Simulation summary

Calculations on BeZnSeTe (P3m1) with DFT (PBEsol) (remark: doubtful) yield a static dielectric constant κ of 9.8. With DFT (PBEsol), we obtain for intermetallic Fe2CoNi (P4/mmm) (-1.5% uniaxial strain parallel to [100]) a magnetic moment per atom of 1.75 Bohr magnetons per atom. Calculations on In5P3As2 (R3m) with HSE06+D3(BJ) yield a theoretical bandgap energy of 0.62 eV. Experimentally, In5P3As2 (alloy, F-43m) has a band gap of 0.93 eV (film, 4 K, photoluminescence). Calculations on TaAs (I41md) with r²SCAN+SOC yield an atomic volume of 17.4 Å^3/atom. Calculations on AgCrSiO4 (Pnma) with r2SCAN meta-GGA yield a largest on-site spin moment of 2.890 μ_B. With GW (G0W0 from LDA), we obtain for tausonite (SrTiO3) (under biaxial strain of +1.5% in the (001) plane) a theoretical bandgap energy of 3.26 eV. As measured, unstrained SrTiO3 (perovskite, Pm-3m) has a band gap of 3.25 eV (ellipsometry). With GFN1-xTB (tight binding), we obtain for tungsten molybdenum selenide (W3MoSe8) (Imm2) a theoretical bandgap energy of 1.24 eV. With DFT (PBEsol), we obtain for rock-salt GeSe (Fm-3m) a compression modulus of 68 GPa. Measurements on GeSe (Pnma) find a bulk modulus of 37.9 GPa. With GFN1-xTB (tight binding), we obtain for SiGe (Cm) an atomic volume of 23.1 Å^3/atom. Calculations on ilmenite-type LiAsO3 (R-3) (under biaxial strain of -1.6% in the (0001) plane) with DFT (PBEsol) yield a unit cell dimension a of 4.769 angstrom, a cell length c of 14.29 angstrom, a crystal density of 4.597 g/cc, a mean nearest-neighbor separation of 1.855 angstrom, a minimum first-shell distance around As of 1.825 angstrom and a longest As bond length in the first coordination shell of 1.859 angstrom. Experimentally, unstrained LiAsO3 (C2/c) has a density of 3.66 g/cm³ (single crystal, pycnometry). Experimentally, unstrained LiAsO3 (R-3) has a = 4.808, c = 14.21 Å (diffraction). With r2SCAN meta-GGA, we obtain for bismuth aluminum oxide (BiAlO3) (R-3c) a formation enthalpy of -2.20 eV per atom. Calculations on BiSb3S3Te3 (R3m) with r²SCAN+D4 yield a theoretical minimum direct energy gap of 0.466 eV.